Simulation summary

Formula, Space group, System, measured, Method, Remark, Result
Ag2GeSiSe4, Fmm2, -, -, DFT-LDA, -, computed minimum direct energy gap 0.346 eV
TlRbO2, R3m, -, -, DD-RSH-CAM, -, computed bandgap 2.86 eV
Ga2In2Ba, I4/mmm, at 4 GPa, -, DFT-LDA, -, mean atomic volume 22.7 Å3/atom
SrMgAg2Si2, P-3m1, -, -, HSE, -, formation energy from the elements -0.18 eV/atom
GaInAlBAs4, Pm, -, -, GGA-PBEsol, -, formation energy from the elements -0.10 eV/atom
Ba6Se3TeS2, C2/m, -, -, HSE, -, computed minimum direct energy gap 2.672 eV
ZrTe, I4_1md, -, ZrTe (P-6m2): volume = 23.63 Å³/atom (diffraction), sX-LDA, -, mean atomic volume 23.2 Å3/atom
TiNbN2, Pmc2_1, -, -, MS1, doubtful: it includes the strain energy of another functional's geometry, formation energy from the elements -1.27 eV/atom
Zr4N3, I4/mmm, -, -, MS2, -, electronic density of states near the Fermi level (within about 0.2 eV) 0.483 states/eV per atom
SnCeMg, I4/mmm, +1% biaxial strain in the (100) plane, -, PET-OMat-S (machine-learned potential), without LO-TO splitting, highest phonon wavenumber at q = 0 (without LO–TO splitting) 212 cm-1
L10 NiMn, P4/mmm, -, -, HSE, -, net magnetic moment μ 2.50 Bohr magnetons per atom
spinel CdIn2O4, Fd-3m, -, -, vdW-DF-cx, -, lowest zone-centre optic mode frequency (negative when imaginary) 72.99 cm-1